DFT results

TaPd5 (Cmmm, No. 65), biaxially strained by +1.6% in the (010) plane
functional: r2SCAN+D3(BJ)+SOC
theoretical electronic band gap: 0.00 eV

antifluorite potassium oxide
functional: evGW0@r2SCAN
theoretical electronic band gap: 3.42 eV

RuAl2 (Fddd), -1.5% uniaxial strain along [010]
functional: DFT (PBEsol)
remark: doubtful: the gap is so narrow that the bands may be crossed or inverted
theoretical electronic band gap: 0.07 eV
measured: unstrained RuAl2 (Fddd): band gap 0.3 eV (polycrystal, 95% dense, Arrhenius fit of resistivity above 500 K)

BaSrMg2SeS3 (Pmm2)
functional: WC
theoretical electronic band gap: 2.01 eV

WCu3 (P63/mmc, No. 194)
functional: r2SCAN meta-GGA
theoretical electronic band gap: 0.00 eV

magnesium telluride (R-3m, No. 166), -1% [11-20] uniaxial strain
functional: TASK
theoretical electronic band gap: 3.61 eV
measured: unstrained MgTe (zincblende, F-43m): band gap 3.4 eV (direct, low temperature)

ScIn2AlN4 (Cmmm), -2% uniaxial strain along [001]
functional: DD-RSH-CAM
theoretical electronic band gap: 2.20 eV

cesium hafnium bromide (Fm-3m, No. 225), cell parameters taken from Cs2HfI6
functional: DFT (PBEsol)
theoretical electronic band gap: 3.35 eV